{"compound": "Y4Co4Ga", "space_group": "C2/m", "system": "compare: mixture", "method": "RPBE", "V_0 (RPBE) [Å3/atom]": 19.93, "formation energy computed using the RPBE functional [eV atom⁻¹]": -0.290, "maximum local magnetic moment (RPBE) [μ_B]": 0.70}
{"compound": "V5P3N", "space_group": "P63/mcm", "system": "compare: mixture", "method": "RPBE", "V_0 (RPBE) [Å3/atom]": 11.75, "formation energy computed using the RPBE functional [eV atom⁻¹]": -0.779, "maximum local magnetic moment (RPBE) [μ_B]": 0.00}
{"compound": "MgPd2Sb", "space_group": "Fm-3m", "system": "compare: mixture", "method": "RPBE", "V_0 (RPBE) [Å3/atom]": 18.06, "formation energy computed using the RPBE functional [eV atom⁻¹]": -0.581}
{"compound": "C16 NiZr₂", "system": "compare: mixture", "method": "RPBE", "V_0 (RPBE) [Å3/atom]": 18.92, "formation energy computed using the RPBE functional [eV atom⁻¹]": -0.323, "experiment": "volume = 18.32 Å³/atom (diffraction), formation enthalpy = -93.61 kJ/mol (298 K, direct synthesis calorimetry)"}